Crystal, Space group, Case, Theory, Remark, Result, observed
In₂AsPO₆, R3m, -, LMBJ, -, theoretical smallest direct gap 4.253 eV, -
Ba2AlSbO6, Fm-3m, on the lattice of Sr2AlSbO6, PBE0@PBE, -, theoretical band gap 4.81 eV, -
C₁₄H₁₂CoN₂O₁₀, P1̄, -, mTASK, -, magnetic moment 0.08 μB/atom, -
InAl2BN4, P2/m, -, hybrid DFT (HSE06), -, volume 9.1 Å³/atom, -
Hg₆S₄SeTe, P3m1, uniaxial strain ε = -3% along [112̄0], Stillinger-Weber (force field), -, "energy relative to the unstrained cell 4.252 meV/atom; uniaxial stress, positive in tension -1.707 GPa", -
Ti₃VB₄, Cm, uniaxial strain ε = -0.75% along [100], TM, -, density of states within about 0.2 eV of the Fermi level 0.484 states/eV per atom, -
Pb₂CrWO₆, Fm3̄m, uniaxial strain ε = +1.6% along [110], DFT-LDA, -, density of states within about 0.2 eV of the Fermi level 0.203 states/eV per atom; spin polarisation near the Fermi level -88.66 %; largest spin moment on one atom 2.199 μB, -
Al₃B₂P₅, I4̄m2, -, DFT (PBEsol), -, volume 16.6 Å³/atom, -
TiCo2Ga, Fm-3m, -, DFT-LDA, doubtful, volume 11.5 Å³/atom, volume 12.47 Å³/atom (diffraction)
AgAlPbSe₄, I4̄, -, PBEsol+D3, -, theoretical smallest direct gap 0.493 eV, -
ordered Sr₀.₂₅Ca₀.₇₅Po, Pm3̄m, "biaxial ε∥ = +0.5%, (110) plane", DFT (PBEsol), -, electron effective mass 0.33 m_e, -
In₂Te, P6₃/mmc, in the unit cell of In₂Se, DFT (r2SCAN), -, theoretical band gap 0.00 eV, -
CaCoS₂O₈, C2/m, parallel spins, hybrid DFT (HSE06), -, largest spin moment on one atom 2.752 μB, -
AgSc2CSn, P4/mmm, -, DFT (PBEsol), -, elastic constant C33 185.0 GPa; elastic constant C44 50.83 GPa; Poisson's ratio (Hill average) 0.260; longitudinal speed of sound in a polycrystal 5.476 km/s; transverse speed of sound in a polycrystal 3.119 km/s; elastic Debye temperature 397.9 K, -
ordered Hf₂In₀.₅Ga₀.₅, Cmmm, -, PET-MAD-S 1.6 (machine-learned potential), -, lowest optical phonon at the zone centre (negative if imaginary) 52.89 cm⁻¹, -
HgZn6S7, R3m, -, DFT (r2SCAN), -, electron effective mass 0.21 m_e, -
IrGa₂Al₆, P6̄2m, -, HSE03+SOC, -, theoretical band gap 0.00 eV, -
CrFe₅Ni, R3m, -, MEAM (force field), -, bulk modulus 179 GPa, -
Ba₃Fe₂GeO₉, P3̄m1, in the unit cell of Ba₃Fe₂SnO₉, DFT (PBEsol), -, density of states within about 0.4 eV of the Fermi level 0.228 states/eV per atom; spin polarisation near the Fermi level 5.98 %; largest spin moment on one atom 3.129 μB, -
TiNiAl₆, C2, uniaxial strain ε = -2.4% along [100], OFR2, -, theoretical band gap 0.00 eV, -
HfMnRhGe, F4̄3m, -, BEEF-vdW, -, bulk modulus 186 GPa, -
Sr₃Ga₂Cu₂O₅Se₂, I4/mmm, uniaxial strain ε = +0.5% along [100], DFT (r2SCAN), -, lattice constant c 27.34 Å; density 6.055 g/cm³; mean distance to the nearest neighbour 2.237 Å; shortest distance from Se to its first shell of neighbours 2.489 Å; longest distance from Se to its first shell of neighbours 2.495 Å; mean transverse strain -0.187 %, -
Li₁₀SiP₂Se₁₂, P4₂mc, "[100] axis strained by +1%, remaining dimensions unchanged", DFT (r2SCAN), -, "energy relative to the unstrained cell 0.259 meV/atom; uniaxial stress, positive in tension 0.370 GPa", -
O, R3̄m, at 1.5 GPa, rev-vdW-DF2, -, electron effective mass 2.65 m_e, -
ordered In₀.₇₅Ga₀.₂₅Te₀.₅Se₀.₅, R3m, "biaxial ε∥ = +2.4%, (0001) plane", PET-OMat-S+D3(BJ) (machine-learned potential), -, "energy relative to the unstrained cell 7.375 meV/atom; mean in-plane stress, positive in tension 1.516 GPa", -
Y₂Si₂O₇, Fd3̄m, uniaxial strain ε = -1% along [110], mTASK, doubtful, electron effective mass 1.56 m_e, -
ordered NiIrGe₀.₅Si₀.₅, P4/mmm, -, MACE-MPA-0 (machine-learned potential), without LO-TO splitting, highest zone-center phonon 354 cm-1, -
Nb₂O₅, P1̄, at 12 GPa, r²SCAN+D3(BJ), -, volume 10.5 Å³/atom, Nb2O5 (C2/c) at ambient pressure: volume 11.91 Å³/atom (diffraction)
In₂WBr₆, Fm3̄m, -, SCAN, doubtful: it includes the strain energy of another functional's geometry, formation energy -0.66 eV/atom, -
Ca₂Rh, Fm3̄m, -, DFT (r2SCAN), -, density of states within about 0.2 eV of the Fermi level 0.780 states/eV per atom; mean Fermi velocity 3.997 10⁵ m/s, -
Cr₃Al₄, I4/mmm, "biaxial ε∥ = -1.6%, (001) plane", DFT (PBEsol), -, magnetic moment 0.27 μB/atom, -
Ni₂CoAl₃, P3m1, -, DFT (r2SCAN), -, volume 12.6 Å³/atom, -